Calculated properties

HSE06@PBE run on Ruddlesden–Popper Li2SrNb2O7 (I4/mmm), (001)-plane biaxial strain: +2%, cell clamped out of plane finished: calculated lowest direct band-gap energy E_dir = 3.928 eV
LDA run on diamond-cubic Ge (Fd-3m) finished: V/N = 21.8 Å3/atom [lab value: volume 22.63 Å³/atom (298 K, diffraction)]
MACE-MPA-0 (machine-learned potential) run on LaCuPS (P4/nmm) finished: elastic stiffness coefficient c11 = 128.4 GPa, elastic stiffness coefficient c12 = 28.21 GPa, elastic stiffness coefficient c13 = 79.76 GPa, elastic stiffness coefficient c33 = 134.2 GPa, elastic stiffness coefficient c44 = 55.22 GPa
r2SCAN run on cubic ordered Ca3Sn0.5Si0.5N (Fm-3m) finished: ΔEf = -0.85 eV per atom
vdW-DF-cx run on monoclinic CdMnS2 (Cm) finished: magnetization M = 1.25 μ_B/atom
LDA run on monoclinic TaNbO5 (P2/m) finished: calculated lowest direct band-gap energy E_dir = 1.778 eV
LDA run on GaP (F-43m), on the lattice of InP (remark: without LO-TO splitting) finished: top zone-centre optical mode = 284 cm⁻¹ [lab value: unstrained GaP (zinc blende, F-43m): highest zone-centre phonon 367 cm⁻¹ (Raman spectroscopy)]
PBEsol run on rhombohedral PbCdTe2 (R-3m) finished: length of lattice vector a = 4.406 Å, unit cell dimension c = 21.47 Å, density = 7.930 g/cm^3, mean NN distance = 3.067 Å
PBE+U run on GdAgAl (P21/m) finished: length of lattice vector a = 7.347 Å, b = 4.631 Å, unit cell dimension c = 7.840 Å, lattice angle β of the conventional cell = 90.10 °
PET-OMat-S (machine-learned potential) run on hexagonal Nb2NiCo3 (P6_3/mmc) finished: V/N = 12.8 Å3/atom
MACE-MPA-0 (machine-learned potential) run on La2Ag4CaCd (P4/mmm) (remark: without LO-TO splitting) finished: top zone-centre optical mode = 156 cm⁻¹
PBE+U run on rhombohedral LiMn5O8 (R3m) finished: length of lattice vector a = 6.003 Å, unit cell dimension c = 15.03 Å